With PBEsol+D3(BJ), we obtain for CTe2 (space group Pa-3) an atomic volume of 29 Å3/atom.
Calculations on KLiCdS2 (space group I-4m2) with HSE yield an atomic volume of 24 Å3/atom.
With SevenNet-0+D3(BJ) (machine-learned potential), we obtain for CsO4Br (space group I41/amd) an atomic volume of 21 Å3/atom. In the lab, CsO4Br (I41/amd) shows a volume of 20.42 Å³/atom (diffraction).
With GGA-PBEsol, we obtain for Ga2In2As3Sb (space group P3m1) (uniaxial strain ∥ [1-100]: -1.6%) an atomic volume of 27 Å3/atom.
Calculations on Bi3Mg4Cs (space group P4/mmm) with PBEsol+D3(BJ) yield an atomic volume of 31 Å3/atom.
Calculations on In3Pd2 (space group P-3m1) (uniaxial strain ∥ [0001]: -2.4%) with optB88-vdW yield an atomic volume of 21 Å3/atom.
Calculations on rock-salt SnSe (space group Fm-3m) (uniaxial strain ∥ [110]: -1.2%) with HSE yield an atomic volume of 27 Å3/atom. As measured, unstrained SnSe (Fm-3m) has a volume of 27.27 Å³/atom (diffraction).
With r²SCAN, we obtain for zinc-blende CdSe (space group F-43m) (-2% (110) biaxial strain) an atomic volume of 28 Å3/atom. Experiment gives unstrained CdSe (P63mc) a volume of 28.05 Å³/atom (diffraction).
With LDA, we obtain for InGa3P3Sb (space group P3m1) (+0.8% biaxial strain in the (11-20) plane) an atomic volume of 23 Å3/atom.
Calculations on YMo5 (space group P4/mmm) with PET-MAD-S 1.6 (machine-learned potential) yield an atomic volume of 18 Å3/atom.
Calculations on CuPdW (space group Cmcm) with GGA-PBEsol yield an atomic volume of 14 Å3/atom.
With r²SCAN+rVV10, we obtain for Ca3Sr3GeS8 (space group R-3m) an atomic volume of 26 Å3/atom.
Calculations on Zn4Ca4Si3Ge (space group Imm2) with r²SCAN yield an atomic volume of 21 Å3/atom.
With GGA-PBEsol, we obtain for Bi4Cu2Mg2Ba3 (space group P-3m1) an atomic volume of 31 Å3/atom.
Calculations on CsBa2O6At (space group R-3) with HISS yield an atomic volume of 20 Å3/atom.
With PET-MAD-S 1.6 (machine-learned potential), we obtain for ordered Ba0.5Sr0.25Ca0.25 (space group Pmmm) an atomic volume of 55 Å3/atom.
Calculations on Sn2O3 (space group P21/c) (-0.75% (001) biaxial strain) with GGA-PBEsol yield an atomic volume of 14 Å3/atom.
With PET-OMat-S+D3(BJ) (machine-learned potential), we obtain for Bi2S2Te (space group C2/m) (uniaxial strain ∥ [100]: +1.5%) an atomic volume of 28 Å3/atom.
With GGA-PBEsol, we obtain for MoP2 (space group C2/m) (+3% biaxial strain in the (001) plane) an atomic volume of 15 Å3/atom.
With HSE, we obtain for LaYPt2 (space group Amm2) an atomic volume of 24 Å3/atom.
With GAM, we obtain for CsTaF3 (space group Pm-3m) an atomic volume of 18 Å3/atom.
With r²SCAN-L, we obtain for AgPdSr2P2 (space group P-6m2) an atomic volume of 23 Å3/atom.
With SevenNet-l3i5 (machine-learned potential), we obtain for Ga3AlYSr (space group R3m) an atomic volume of 22 Å3/atom.
With MS0, we obtain for AuBa2As (space group Fm-3m) an atomic volume of 32 Å3/atom.